cubic BAs [F-43m] | r2SCAN+rVV10 | BTE-calculated LTC along the a axis at 300 K using r2SCAN: 1432.56 W m⁻¹ K⁻¹ | component of the lattice thermal conductivity tensor along b at 300 K (DFT-r2SCAN, BTE): 1432.56 W m⁻¹ K⁻¹ | phonon thermal conductivity along the c axis at 300 K from r2SCAN Boltzmann transport calculations: 1432.56 W m⁻¹ K⁻¹ | phonon mean free path at which the normalized cumulative κ_L reaches 0.5 (BTE with r2SCAN, T = 300 K): 1294.6 nm | average lattice thermal conductivity κ_L at 300 K without isotope scattering (Boltzmann transport equation, r2SCAN): 1682.49 W m⁻¹ K⁻¹ | relative weight of four-phonon processes in the scattering of heat-conducting phonons at 300 K from r2SCAN with van der Waals interactions: 24 % [expt.: thermal conductivity 11.4 W/(cm K) (zincblende), thermal conductivity 1160 W/(m K) (295 K, time-domain thermoreflectance)]
monoclinic CaLaMgO₆Ta [Pc, no. 7] | DFT-r2SCAN | BTE-calculated LTC along the a axis at 300 K using r2SCAN: 3.56 W m⁻¹ K⁻¹ | component of the lattice thermal conductivity tensor along b at 300 K (DFT-r2SCAN, BTE): 2.98 W m⁻¹ K⁻¹ | phonon thermal conductivity along the c axis at 300 K from r2SCAN Boltzmann transport calculations: 3.44 W m⁻¹ K⁻¹ | phonon mean free path at which the normalized cumulative κ_L reaches 0.5 (BTE with r2SCAN, T = 300 K): 46.2 nm | average lattice thermal conductivity κ_L at 300 K without isotope scattering (Boltzmann transport equation, r2SCAN): 3.38 W m⁻¹ K⁻¹ | proportion of heat-carrying phonon scattering due to four-phonon interactions in an r2SCAN BTE calculation at 300 K: 5.8 %
monoclinic Ga₂S₃ | DFT-r2SCAN | BTE-calculated LTC along the a axis at 300 K using r2SCAN: 7.93 W m⁻¹ K⁻¹ | component of the lattice thermal conductivity tensor along b at 300 K (DFT-r2SCAN, BTE): 6.29 W m⁻¹ K⁻¹ | phonon thermal conductivity along the c axis at 300 K from r2SCAN Boltzmann transport calculations: 10.66 W m⁻¹ K⁻¹ | phonon mean free path at which the normalized cumulative κ_L reaches 0.5 (BTE with r2SCAN, T = 300 K): 100.2 nm | average lattice thermal conductivity κ_L at 300 K without isotope scattering (Boltzmann transport equation, r2SCAN): 7.99 W m⁻¹ K⁻¹ | proportion of heat-carrying phonon scattering due to four-phonon interactions in an r2SCAN BTE calculation at 300 K: 11.3 %
KYSiS4 [P21] | DFT-r2SCAN | BTE-calculated LTC along the a axis at 300 K using r2SCAN: 1.50 W m⁻¹ K⁻¹ | component of the lattice thermal conductivity tensor along b at 300 K (DFT-r2SCAN, BTE): 1.43 W m⁻¹ K⁻¹ | phonon thermal conductivity along the c axis at 300 K from r2SCAN Boltzmann transport calculations: 0.66 W m⁻¹ K⁻¹ | phonon mean free path at which the normalized cumulative κ_L reaches 0.5 (BTE with r2SCAN, T = 300 K): 14.8 nm | average lattice thermal conductivity κ_L at 300 K without isotope scattering (Boltzmann transport equation, r2SCAN): 1.18 W m⁻¹ K⁻¹ | proportion of heat-carrying phonon scattering due to four-phonon interactions in an r2SCAN BTE calculation at 300 K: 10.1 %
zinc-blende BePo [F-43m, no. 216] | DFT-r2SCAN | BTE-calculated LTC along the a axis at 300 K using r2SCAN: 49.22 W m⁻¹ K⁻¹ | component of the lattice thermal conductivity tensor along b at 300 K (DFT-r2SCAN, BTE): 49.22 W m⁻¹ K⁻¹ | phonon thermal conductivity along the c axis at 300 K from r2SCAN Boltzmann transport calculations: 49.22 W m⁻¹ K⁻¹ | phonon mean free path at which the normalized cumulative κ_L reaches 0.5 (BTE with r2SCAN, T = 300 K): 153.1 nm | average lattice thermal conductivity κ_L at 300 K without isotope scattering (Boltzmann transport equation, r2SCAN): 49.22 W m⁻¹ K⁻¹ | proportion of heat-carrying phonon scattering due to four-phonon interactions in an r2SCAN BTE calculation at 300 K: 12.0 %
trigonal Cd₃STe₂ [P3m1, no. 156] | DFT-r2SCAN | BTE-calculated LTC along the a axis at 300 K using r2SCAN: 3.77 W m⁻¹ K⁻¹ | component of the lattice thermal conductivity tensor along b at 300 K (DFT-r2SCAN, BTE): 3.77 W m⁻¹ K⁻¹ | phonon thermal conductivity along the c axis at 300 K from r2SCAN Boltzmann transport calculations: 3.56 W m⁻¹ K⁻¹ | phonon mean free path at which the normalized cumulative κ_L reaches 0.5 (BTE with r2SCAN, T = 300 K): 119.1 nm | average lattice thermal conductivity κ_L at 300 K without isotope scattering (Boltzmann transport equation, r2SCAN): 3.74 W m⁻¹ K⁻¹ | proportion of heat-carrying phonon scattering due to four-phonon interactions in an r2SCAN BTE calculation at 300 K: 26.6 %
monoclinic Al₂O₇Si₂ [C2/c, no. 15] | DFT-r2SCAN | BTE-calculated LTC along the a axis at 300 K using r2SCAN: 21.26 W m⁻¹ K⁻¹ | component of the lattice thermal conductivity tensor along b at 300 K (DFT-r2SCAN, BTE): 20.09 W m⁻¹ K⁻¹ | phonon thermal conductivity along the c axis at 300 K from r2SCAN Boltzmann transport calculations: 23.60 W m⁻¹ K⁻¹ | phonon mean free path at which the normalized cumulative κ_L reaches 0.5 (BTE with r2SCAN, T = 300 K): 138.8 nm | average lattice thermal conductivity κ_L at 300 K without isotope scattering (Boltzmann transport equation, r2SCAN): 21.87 W m⁻¹ K⁻¹ | proportion of heat-carrying phonon scattering due to four-phonon interactions in an r2SCAN BTE calculation at 300 K: 7.7 %
beta-Al₂O₅Ti [Cmcm, no. 63] | DFT-r2SCAN | BTE-calculated LTC along the a axis at 300 K using r2SCAN: 11.72 W m⁻¹ K⁻¹ | component of the lattice thermal conductivity tensor along b at 300 K (DFT-r2SCAN, BTE): 13.27 W m⁻¹ K⁻¹ | phonon thermal conductivity along the c axis at 300 K from r2SCAN Boltzmann transport calculations: 12.38 W m⁻¹ K⁻¹ | phonon mean free path at which the normalized cumulative κ_L reaches 0.5 (BTE with r2SCAN, T = 300 K): 88.4 nm | average lattice thermal conductivity κ_L at 300 K without isotope scattering (Boltzmann transport equation, r2SCAN): 12.49 W m⁻¹ K⁻¹ | proportion of heat-carrying phonon scattering due to four-phonon interactions in an r2SCAN BTE calculation at 300 K: 8.0 % [expt.: thermal conductivity 2 W/(m K) (orthorhombic, ceramic, 293 K), thermal conductivity 2 W/(m K)]